ceria (CeO₂) in Fm3̄m by rev-vdW-DF2 => volume 13.6 Å^3/atom; vs experimental value: volume = 13.18 Å³/atom (298 K, diffraction)